Hf2RuTiO8 (space group Cmmm) | DFT (PBEsol) | total magnetic moment per atom: 0.17 Bohr magnetons per atom
HfZr2Pt3Ni3Zn3 (space group Imm2) | DFT (r2SCAN) | Zr–neighbour distance averaged over the 8 closest atoms: 2.714 Å
Zr2VCr (space group R-3m) | DFT (r2SCAN) (remark: doubtful) | E_f: 0.08 eV atom⁻¹
ScPd6Sb (space group P4/mmm) | DFT (r2SCAN) | density: 10.51 g/cm^3 | average nearest-neighbour interatomic distance: 2.794 Å | length of lattice vector a: 5.625 Å | lattice parameter c: 4.023 Å | mean distance between the scandium site and the 12 closest atoms: 2.811 Å
Si4GeSn3 (space group Amm2) | hybrid DFT (HSE06) (remark: without LO-TO splitting) | ω_max(Γ): 447 1/cm
CuAu-ordered CuInSe2 | DFT (PBEsol) (remark: without LO-TO splitting) | ω_max(Γ): 207 1/cm; vs lab value: CuInSe2 (I-42d): highest zone-centre phonon = 212 cm⁻¹ (unpolarised far-infrared reflectivity)
Mg3Zn2Se2Te3 (space group R3m) | DFT (PBEsol) (remark: without LO-TO splitting) | ω_max(Γ): 317 1/cm
SrAg2Te2 (space group I4/mmm) | DFT (LDA) | orientationally averaged effective hole mass (harmonic average): 0.361 m_e
Ruddlesden-Popper Ba2SnO4 (space group I4/mmm), -1.6% biaxial strain parallel to (001) | DFT (r2SCAN) | static dielectric constant: 16.1
Sn3Ge5 (space group Cm), +3% biaxial (001) strain at constant perpendicular cell length | DFT (r2SCAN) | average DOS within approximately ±0.2 eV of the Fermi level: 0.050 states/eV per atom | strain energy per atom: 19.60 meV atom⁻¹ | mean in-plane normal stress in the tension-positive convention: 3.564 GPa
Pb3ZnSTe3 (space group R3m), on the lattice of Pb3CdSTe3 | hybrid DFT (HSE06) (remark: doubtful: a control may not isolate what it is meant to, or may not be quite as described) | average nearest-neighbour interatomic distance: 2.972 Å | mean distance between the zinc site and the 6 closest atoms: 3.010 Å
AgBi3O6 (space group P2/m) | DFT (LDA) | frequency of the lowest Γ-point optical mode (negative values denote imaginary frequencies): 65.22 1/cm
TiRh5 (space group Cmmm), at 5 GPa | DFT (LDA) | cell volume per atom: 13.2 Å^3/atom
Y4CuZn2Al (space group R-3m) | DFT (r2SCAN) | room-temperature resistivity: 55.3 μΩ cm
GeS (space group P213) | DFT (PBEsol) | density: 4.550 g/cm^3 | average nearest-neighbour interatomic distance: 2.627 Å | length of lattice vector a: 5.346 Å | mean distance between the sulfur site and the 3 closest atoms: 2.627 Å; vs lab value: GeS (amorphous): density = 3.31 g/cm³
TiCu2Al (space group Fm-3m) | hybrid DFT (HSE06) | average DOS within approximately ±0.2 eV of the Fermi level: 0.325 states/eV per atom | average band velocity magnitude at EF: 6.672 10⁵ m/s